DFT-r2SCAN gives K2BaNb2O7 (potassium barium niobium oxide) in I4/mmm an average volume per atom of 14.8 Å3/atom. DFT-r2SCAN gives CuInAl4S8 (copper indium aluminum sulfide) in R3m an average volume per atom of 18.5 Å3/atom. DFT-r2SCAN predicts that CuCrIrO6 in P-31c has an average volume per atom of 10.2 Å3/atom. r²SCAN+U predicts that RbBaMoF6 (rubidium barium molybdenum fluoride) in P-31c has an average volume per atom of 19.0 Å3/atom. r²SCAN+U predicts that CsMoF6 in Immm has an average volume per atom of 29.5 Å3/atom. r²SCAN+rVV10 gives GdPaTe4 (gadolinium protactinium telluride) in Imm2 an average volume per atom of 30.4 Å3/atom. r²SCAN+rVV10 predicts that Bi2Po3Sb2Se3 in R3m has an average volume per atom of 31.7 Å3/atom. r²SCAN+rVV10 predicts that IrSI in Pmmn has an average volume per atom of 24.9 Å3/atom. r²SCAN+rVV10 gives Cl10ORu2Tl4 in I4/mmm an average volume per atom of 25.3 Å3/atom. r²SCAN+rVV10 predicts that TlLuGeS3 in P21/m has an average volume per atom of 25.4 Å3/atom. DFT-r2SCAN gives V4Ru4Rh5 in I4/m an average volume per atom of 13.5 Å3/atom. r²SCAN+rVV10 predicts that C8H6BrN in P-1 has an average volume per atom of 11.3 Å3/atom. Measurements on it find a volume of 12.22 Å³/atom (296 K, diffraction). DFT-r2SCAN predicts that Ca3Fe2Ge7 (calcium iron germanide) in Cmmm has an average volume per atom of 19.4 Å3/atom. r²SCAN+U predicts that Cs2SrPuO4 (cesium strontium plutonium oxide) in P2/m has an average volume per atom of 20.1 Å3/atom. DFT-r2SCAN gives Sc6ZnSn2 in P-62m an average volume per atom of 23.0 Å3/atom. r²SCAN+rVV10 predicts that Gd6FeBi2 intermetallic in P-62m has an average volume per atom of 28.6 Å3/atom. In experiments on Gd6FeBi2 (P-62m), the volume is 28.56 Å³/atom (290 K, diffraction). DFT-r2SCAN predicts that ScNbCu intermetallic in P4/nmm has an average volume per atom of 17.4 Å3/atom. r²SCAN+rVV10 predicts that BCdF4I in C2/m has an average volume per atom of 18.5 Å3/atom. DFT-r2SCAN predicts that SrNiPt intermetallic in P63/mmc has an average volume per atom of 21.6 Å3/atom. r²SCAN+rVV10 gives CsPuS4Si in P-1 an average volume per atom of 27.1 Å3/atom. r²SCAN+rVV10 gives Sr4RhCl3 (strontium rhodium chloride) in P2/c an average volume per atom of 30.5 Å3/atom. r²SCAN+rVV10 gives C15H16N2O4S in P-1 an average volume per atom of 9.6 Å3/atom. r²SCAN+rVV10 gives C4H6O6 in P21 an average volume per atom of 8.3 Å3/atom. When it is measured, the volume is 8.66 Å³/atom (100 K, diffraction). r²SCAN+rVV10 predicts that C9H10ClNO3S in P-1 has an average volume per atom of 10.1 Å3/atom.